Simulation summary

tetragonal GeO2 by r2SCAN+D3(BJ) => wavenumber of the lowest-lying optical phonon at the Brillouin zone centre (negative if imaginary) 163.5 cm⁻¹, average high-frequency dielectric constant 3.984, directionally averaged long-wavelength refractive index 1.996, signed birefringence (n_ε − n_ω) 0.081 [measured: electronic permittivity = 4.1 (in the basal plane), refractive index = 2.05 (tetragonal, rutile); GeO2 (hexagonal, P3121): size of the birefringence = 0.04]
MgSnO3 (P2_1/m) by rVV10 => wavenumber of the lowest-lying optical phonon at the Brillouin zone centre (negative if imaginary) 82.63 cm⁻¹
KTlO2 (P-3m1) by PET-MAD-S 1.6 (machine-learned potential) => wavenumber of the lowest-lying optical phonon at the Brillouin zone centre (negative if imaginary) 72.79 cm⁻¹, κ_l,avg (300 K) 5.454 W m⁻¹ K⁻¹, κ_L (⊥ c, 300 K) 5.555 W m⁻¹ K⁻¹, κ_L along the c axis at 300 K 5.253 W m⁻¹ K⁻¹, average lattice thermal conductivity of the isotopically pure crystal at 300 K 5.467 W m⁻¹ K⁻¹
MnB2 (P6_3/mmc) by DFT (PBEsol) => wavenumber of the lowest-lying optical phonon at the Brillouin zone centre (negative if imaginary) 147.4 cm⁻¹
Ga7AlN5As3 (P3m1), biaxial ε_∥ = -3%, (0001) plane by SevenNet-0 (machine-learned potential) => wavenumber of the lowest-lying optical phonon at the Brillouin zone centre (negative if imaginary) 47.02 cm⁻¹
ZrRuCuZn (Pmmm) by SevenNet-l3i5 (machine-learned potential) (remark: doubtful: it relaxed to a cell whose proportions differ from the given one's by over 8%) => wavenumber of the lowest-lying optical phonon at the Brillouin zone centre (negative if imaginary) 81.89 cm⁻¹
Ti2Sn3S7Se3 (P3m1), +1.5% uniaxial strain along [11-20], other dimensions held by PET-OMAD-S+D3(BJ) (machine-learned potential) => wavenumber of the lowest-lying optical phonon at the Brillouin zone centre (negative if imaginary) 19.88 cm⁻¹
FeGe3Se2Te2 (Cm) by PET-OMat-S (machine-learned potential) (remark: not the ground state) => wavenumber of the lowest-lying optical phonon at the Brillouin zone centre (negative if imaginary) 49.37 cm⁻¹
PbHg3Te4 (P-43m) by r2SCAN meta-GGA => wavenumber of the lowest-lying optical phonon at the Brillouin zone centre (negative if imaginary) 10.29 cm⁻¹
RaBi2O6 (P-31m) by r2SCAN meta-GGA => wavenumber of the lowest-lying optical phonon at the Brillouin zone centre (negative if imaginary) 69.60 cm⁻¹, average high-frequency dielectric constant 3.965, directionally averaged long-wavelength refractive index 1.991
SrNi2As2 (I4/mmm), +3% biaxial strain in the (100) plane, other dimensions held by r2SCAN meta-GGA => wavenumber of the lowest-lying optical phonon at the Brillouin zone centre (negative if imaginary) -39.98 cm⁻¹
Sr3Zn3BiAs2H3 (R3) by PET-OMat-S (machine-learned potential) => wavenumber of the lowest-lying optical phonon at the Brillouin zone centre (negative if imaginary) 58.61 cm⁻¹
BaNb2O6 (Pbam) by N12 => wavenumber of the lowest-lying optical phonon at the Brillouin zone centre (negative if imaginary) -30.09 cm⁻¹
SnPb3C2Ge2 (Pmm2), biaxial ε_∥ = +1.6%, (001) plane by DFT (PBEsol) => wavenumber of the lowest-lying optical phonon at the Brillouin zone centre (negative if imaginary) 28.48 cm⁻¹
SbAlO2S (P4mm) by BLYP => wavenumber of the lowest-lying optical phonon at the Brillouin zone centre (negative if imaginary) 19.39 cm⁻¹, average high-frequency dielectric constant 7.300, directionally averaged long-wavelength refractive index 2.702, signed birefringence (n_ε − n_ω) -0.528
TiSiC2 (P3m1) by N12 => wavenumber of the lowest-lying optical phonon at the Brillouin zone centre (negative if imaginary) 196.4 cm⁻¹